r2SCAN meta-GGA gives the nickel aluminum zirconium nitride Ni2AlZr2N5 in R3m, No. 160 a density of 5.70 g/cc, an energy above the convex hull of competing phases of 179 meV per atom, an E_coh per atom of 5.81 eV/atom and a total DOS at the Fermi energy of 0.09 per eV per atom. r2SCAN meta-GGA gives intermetallic Ta2MnFe3 in R-3m, No. 166 a maximum atomic magnetic moment μ_max of 2.28 μ_B, a magnetisation μ_0M of 1.09 T, an unsigned degree of spin polarisation at E_F of 15 % and a lowest energy among non-FM spin configurations, referenced to FM of 28 meV per magnetic atom. r2SCAN meta-GGA gives Cs2NiAs2 in Cmcm an enthalpy of formation of -0.3 eV/atom. r²SCAN+rVV10 predicts that ScAl4Bi4 in P2/m (no spin) has an enthalpy of formation of -0.2 eV/atom. HSE06 hybrid DFT gives Au2P2S6 in R-3m, No. 166 a calculated band gap E_g of 2.0 eV. r2SCAN meta-GGA predicts that CaZnUO5 in Pnma has a density of 5.60 g/cc, an energy above the convex hull of competing phases of 146 meV per atom and an E_coh per atom of 5.77 eV/atom. r2SCAN meta-GGA predicts that ordered Ga1.5Al0.5O3 in C2/m, No. 12 has a calculated direct band gap of 3.47 eV. As measured, Ga1.5Al0.5O3 (alloy, monoclinic beta, C2/m) has a band gap of 5.15 eV (film, XPS energy loss onset). r2SCAN meta-GGA predicts that Mg3FeInN4 in P1 has a calculated band gap E_g of 0.9 eV. HSE06 hybrid DFT predicts that brownmillerite Co2Sr2O5 in Pnma, No. 62 has an average altermagnetic splitting ⟨ΔE⟩ from HSE06 of 0.018 eV. r2SCAN meta-GGA predicts that 4H-aluminum nitride has an enthalpy of formation of -1.6 eV/atom. In the lab, AlN (wurtzite, P63mc) shows a formation enthalpy of -318.4 kJ/mol (300 K). r²SCAN+rVV10 gives CoSi2Bi in P21/m a density of 7.54 g/cc, an energy above the convex hull of competing phases of 45 meV per atom, an E_coh per atom of 4.56 eV/atom and a total DOS at the Fermi energy of 0.32 per eV per atom. r2SCAN meta-GGA predicts that Sr2MoOS3 in P1 has an atomic volume of 22 A^3/atom. r2SCAN meta-GGA gives RuCaSb2Te6 in P2/m, No. 10 an atomic volume of 32 A^3/atom. r2SCAN meta-GGA gives the niobium vanadium sulfide Nb2VS4 in Pmma, No. 51 a magnetic moment per atom of 0.0 Bohr magnetons per atom. r2SCAN meta-GGA gives the (10-10) face of intermetallic Ti3V2Os3 in R-3m, No. 166 a specific surface energy of 3.1 J/m^2. r²SCAN+U gives CoWO6B in P-3, No. 147 an atomic volume of 10 A^3/atom. r2SCAN meta-GGA predicts that the molybdenum chromium carbide Mo3CrC3 in Pmn21, No. 31 has a density of 8.34 g/cc, an energy above the convex hull of competing phases of 89 meV per atom, an E_coh per atom of 6.22 eV/atom and a total DOS at the Fermi energy of 0.39 per eV per atom. r²SCAN+U+rVV10 gives the sodium iron iodide NaFeI4 in I-4, No. 82 an enthalpy of formation of -0.6 eV/atom. r2SCAN meta-GGA gives La3Th3PaO13 in R3 an enthalpy of formation of -4.0 eV/atom. r²SCAN+rVV10 gives the silver copper platinum sulfide AgCuPtS2 in P-4m2, No. 115 a density of 8.13 g/cc, an energy above the convex hull of competing phases of 54 meV per atom, an E_coh per atom of 4.18 eV/atom and a total DOS at the Fermi energy of 0.36 per eV per atom. r²SCAN+rVV10 gives the bismuth copper vanadium oxide BiCuVO5 in P21/c, No. 14 a density of 6.15 g/cc and an E_coh per atom of 5.01 eV/atom. r2SCAN meta-GGA predicts that MoIrAl3 in Cmcm (remark: the magnetic order is undecided) has a magnetic moment per atom of 0.1 Bohr magnetons per atom. r2SCAN meta-GGA gives La4Zn5P in P-3m1 a density of 5.93 g/cc, an energy above the convex hull of competing phases of 61 meV per atom, an E_coh per atom of 3.26 eV/atom and a total DOS at the Fermi energy of 0.75 per eV per atom. r2SCAN meta-GGA gives the cesium magnesium aluminum fluoride CsMgAlF6 in Imma, No. 74 a density of 3.90 g/cc, an energy above the convex hull of competing phases of -43 meV per atom and an E_coh per atom of 5.01 eV/atom.